DFT results

[DFT-PBEsol] CuHg2GaSe3S (No. 8), Cm configuration, 50% heteroatomic pairs: formation energy = -0.4 eV per atom
[DFT-PBEsol] Mn3Si (trimanganese silicide) (No. 194), parallel spins: lattice constant a = 4.995 Å, lattice constant c = 4.042 Å, density = 7.335 g/cm³, mean distance to the nearest neighbour = 2.470 Å; vs expt.: Mn3Si (β): density 6.6 g/cm³ (high-temperature form)
[DFT-PBEsol] SnWO5 (No. 5), +2% axial strain in the [010] direction: electron effective mass = 1.25 electron masses
[r2SCAN+rVV10] Sr2MnWO6 (No. 14), biaxial ε∥ = +1.6%, (100) plane (remark: not the ground state): magnetic moment = 0.5 μB per atom
[mBJ] Y2ScTiO6 (No. 148) (remark: doubtful): hole mass (harmonic mean over directions) = 7.888 m_e
[DFT-r2SCAN] In2GaAlN4 (No. 38), +0.5% axial strain in the [100] direction: volume = 13 Å³ per atom
[DFT-r2SCAN] Ni5Co2SiGe3 (No. 156), under +3.6% shear between [1-100] and [11-20]: mean distance to the nearest neighbour = 2.312 Å, shortest distance from Co to its first shell of neighbours = 2.245 Å, longest distance from Co to its first shell of neighbours = 2.678 Å
[DFT-PBEsol] Mn2Fe3Al4 (P-3m1), at 8 GPa: lattice constant a = 4.016 Å, lattice constant c = 7.307 Å, density = 6.270 g/cm³, mean distance to the nearest neighbour = 2.360 Å, shortest distance from Al to its first shell of neighbours = 2.382 Å, longest distance from Al to its first shell of neighbours = 2.844 Å
[DFT-r2SCAN] Ga2Al3P5 (R3m), +1.2% uniaxial strain along [11-20]: hole mass (harmonic mean over directions) = 0.298 m_e, energy relative to the unstrained cell = 1.239 meV/atom, uniaxial stress, positive in tension = 1.644 GPa
[RPA@r2SCAN] CdSiO3 (cadmium metasilicate) (No. 167) (remark: doubtful: it includes the strain energy of another functional's geometry): formation energy = -2.2 eV per atom; vs expt.: CdSiO3 (phase not stated): formation enthalpy -283.9 kcal/mol (298 K)
[DFT (LDA)] stannite Cu2HgSnS4, at 8 GPa: volume = 19 Å³ per atom
[PET-OMat-S (machine-learned potential)] Pd5AuGe3 (No. 193), at 2.5 GPa: volume = 16 Å³ per atom
[DFT-PBEsol] Zr2AuAl3 (No. 166): volume = 17 Å³ per atom
[DFT-r2SCAN] LiAg2TaSe4 (No. 82), -4.5% axial strain in the [100] direction (remark: doubtful): hole mass (harmonic mean over directions) = 1.474 m_e
[LAK] ZnTiO3 (zinc metatitanate) (No. 148), R-3 configuration, 38% heteroatomic pairs (remark: doubtful: it includes the strain energy of another functional's geometry): formation energy = -2.7 eV per atom
[PET-OMat-S (machine-learned potential)] Co8Al (No. 139): bulk modulus = 165 GPa
[DFT-r2SCAN] LaY3Hf4O14 (No. 166): calculated band gap = 4.2 eV
[LDA (VWN)] KAgO2 (Pmmm): calculated band gap = 0.7 eV
[PET-OMat-S (machine-learned potential)] GaNbO4 (Pnc2) (remark: without LO-TO splitting): highest zone-center phonon = 809 cm⁻¹
[r2SCAN+rVV10] BaPbTa2O6 (P4/mmm): density of states within about 0.2 eV of the Fermi level = 0.336 states/eV per atom
[BLYP] Rb2NaMnH6 (P-3m1): largest spin moment on one atom = 1.546 μB
[DFT-HSE06] A15 Nb3Sn (Pm-3n), +1.6% uniaxial strain along [001]: volume = 18 Å³ per atom; vs expt.: unstrained Nb3Sn (Pm-3n): volume 18.42 Å³/atom (diffraction)
[DFT-PBEsol] MnNi5Ga6 (No. 71), biaxially strained by +2% in the (001) plane, cell otherwise fixed (remark: not the ground state): mean distance to the nearest neighbour = 2.488 Å, shortest distance from Ga to its first shell of neighbours = 2.467 Å, longest distance from Ga to its first shell of neighbours = 3.136 Å
[vdW-DF-C09] W2Co3Al (No. 123) (remark: doubtful: it includes the strain energy of another functional's geometry): formation energy = -0.2 eV per atom